{"compound": "XeC2O4F2", "space_group": "C2/m, #12", "system": "-3% biaxial strain in the (100) plane", "method": "LDA", "calculated E_gap [eV]": 2.92}
{"compound": "MgLa2CoCu", "space_group": "P4/mmm, #123", "method": "HSE", "calculated E_gap [eV]": 0.00}
{"compound": "C8H32N4O16P4", "space_group": "I-4, #82", "system": "at 4 GPa", "method": "HSE06+D3(BJ)", "calculated E_gap [eV]": 7.75}
{"compound": "Hf3Nb3Pt2", "space_group": "Pmm2", "method": "AM05", "calculated E_gap [eV]": 0.00}
{"compound": "Ac2SiI2", "space_group": "P-3m1", "system": "+2% biaxial strain in the (0001) plane", "method": "r2SCANh", "calculated E_gap [eV]": 1.04}
{"compound": "PbZrSe3", "space_group": "Pm-3m", "method": "r2SCANh+SOC", "calculated E_gap [eV]": 0.24}
{"compound": "HfTi3S8", "space_group": "C2/m", "method": "HSE", "calculated E_gap [eV]": 0.37}
{"compound": "calcium tellurite", "space_group": "P21/c, #14", "method": "evGW@r2SCAN", "calculated E_gap [eV]": 5.60}
{"compound": "sulfur", "space_group": "P21/c, #14", "system": "-3.6% biaxial strain in the (100) plane, other dimensions held", "method": "HSE03", "calculated E_gap [eV]": 2.92, "lab value": "unstrained S (Fddd): band gap = 2.65 eV (298 K)"}
{"compound": "chalcopyrite AgAlS2", "space_group": "I-42d", "system": "-2% biaxial strain in the (100) plane", "method": "PBEsol+D3", "calculated E_gap [eV]": 2.13, "lab value": "unstrained AgAlS2 (chalcopyrite, I-42d): band gap = 3.13 eV"}
{"compound": "C12H12N2Te2", "space_group": "P-1, #2", "system": "-1.5% uniaxial strain along [001]", "method": "r2SCANh", "calculated E_gap [eV]": 2.14}
{"compound": "CrNi3", "space_group": "Pmmm", "system": "+1.5% biaxial strain in the (001) plane, other dimensions held", "method": "optB86b-vdW", "calculated E_gap [eV]": 0.00}
{"compound": "Pt6Ag2Zn", "space_group": "Fmmm, #69", "method": "HISS", "calculated E_gap [eV]": 0.00}
{"compound": "Sn3S3Se2Te", "space_group": "P3m1, #156", "system": "-0.8% biaxial strain in the (0001) plane", "method": "LDA", "calculated E_gap [eV]": 0.00}
{"compound": "barium dititanate", "space_group": "Pnma, #62", "system": "+0.8% uniaxial strain along [010]", "method": "HSE", "calculated E_gap [eV]": 4.43, "lab value": "BaTi2O5 (C2): optical gap = 3.4 eV (roughly, at an unstated temperature, from the optical absorption edge, on a single crystal)"}
{"compound": "C2H3P5O2", "space_group": "P212121, #19", "method": "LDA", "calculated E_gap [eV]": 0.93}
{"compound": "YPd2Bi", "space_group": "Pm-3m", "method": "PBEsol+DMFT", "calculated E_gap [eV]": 0.00}
{"compound": "InGa2BN4", "space_group": "P-4m2, #115", "method": "LDA", "calculated E_gap [eV]": 1.33}
{"compound": "ε-indium monoselenide", "method": "HSE12s", "calculated E_gap [eV]": 1.27, "lab value": "band gap = 1.31 eV (4 K, near-band-edge photoluminescence peak)"}
{"compound": "Ba3ZrTi2O9", "space_group": "Amm2, #38", "system": "at 12 GPa", "method": "HSE", "calculated E_gap [eV]": 3.67}
{"compound": "LiTiSn2O6", "space_group": "I4/m, #87", "method": "HSE", "calculated E_gap [eV]": 0.00}
{"compound": "Ti2SiGeO8", "space_group": "I-4m2, #119", "method": "DSH", "calculated E_gap [eV]": 5.29}
{"compound": "delta-Al3Ni2", "system": "+0.75% shear strain between [1-100] and [0001]", "method": "HSE12", "calculated E_gap [eV]": 0.00}
{"compound": "Pt2In", "space_group": "P63/mmc, #194", "system": "at 15 GPa", "method": "WC", "calculated E_gap [eV]": 0.00}
{"compound": "MgAt2", "space_group": "P-3m1, #164", "method": "MVS", "calculated E_gap [eV]": 4.14}
{"compound": "Cd3Zn2Se3Te2", "space_group": "Cm", "system": "-1.5% uniaxial strain along [100]", "method": "GW (G0W0 from PBEsol)", "calculated E_gap [eV]": 1.18}
{"compound": "TaRh", "space_group": "P21/m, #11", "method": "M06-SX", "calculated E_gap [eV]": 0.00, "lab value": "TaRh (phase not stated): band gap = 0 eV (a metal, no gap)"}
{"compound": "Gd2CrO6", "space_group": "I-42m, #121", "method": "r²SCAN", "calculated E_gap [eV]": 2.28}
{"compound": "Pb3Cd2S2Te3", "space_group": "Cm", "system": "on the lattice of Pb3Zn2S2Te3", "method": "HSE", "calculated E_gap [eV]": 0.64}
{"compound": "Hf6NO", "space_group": "R-3", "system": "at 6 GPa", "method": "HSE", "calculated E_gap [eV]": 0.00}
{"compound": "RuPt2Ni2Co5", "space_group": "P4mm", "method": "GGA-PBEsol", "calculated E_gap [eV]": 0.00}
{"compound": "Ta2MoWSi2C6", "space_group": "Cm, #8", "system": "+2.4% biaxial strain in the (001) plane, other dimensions held", "method": "HISS", "calculated E_gap [eV]": 0.00}